Calculated properties

When Mg<sub>2</sub>CsSe<sub>2</sub>Br (space group Pmc2<sub>1</sub>) is calculated with r2SCANh, the volume is 31.6 Å³/atom.
We ran DFT-r2SCAN on the magnesium vanadium oxide MgV<sub>4</sub>O<sub>5</sub> (space group I4/mmm) and found that its volume is 9.8 Å³/atom.
We ran r2SCAN+U on MnCrTi2O6 (space group P1) and found that its volume is 10.8 Å³/atom.
We ran r2SCAN0 on Cs(PF6)Ne2 (space group Fm-3m) and found that its volume is 19.3 Å³/atom.
When the cesium potassium manganese oxide CsK<sub>2</sub>MnO<sub>4</sub> (space group I-42m) is calculated with r2SCAN+U, the volume is 19.8 Å³/atom.
We ran HSE06+D3 on the copper molybdenum iodide CuMoI<sub>4</sub> (space group Pmc2<sub>1</sub>) and found that its volume is 31.3 Å³/atom.
We ran DFT-HSE06 on LiCrVF6 (space group P-31c) and found that its volume is 10.7 Å³/atom.
When the cobalt hafnium fluoride CoHfF<sub>6</sub> (space group P-1) is calculated with r2SCAN+U, the volume is 14.7 Å³/atom.
We ran DFT-PBE on LaCrSb2 (space group P4/nmm) and found that its volume is 26.2 Å³/atom.
Experimentally, NaSnN (P63mc) has a volume of 17.44 Å³/atom (220 K, diffraction). When the sodium tin nitride NaSnN (space group P6<sub>3</sub>mc) is calculated with r2SCANh, the volume is 17.3 Å³/atom.
We ran DFT-r2SCAN on MoReB (space group P4/mbm) and found that its volume is 11.8 Å³/atom.
When the rubidium manganese fluoride Rb<sub>2</sub>MnF<sub>5</sub> (space group P4/mmm) is calculated with r2SCAN+U+rVV10, the volume is 18.3 Å³/atom.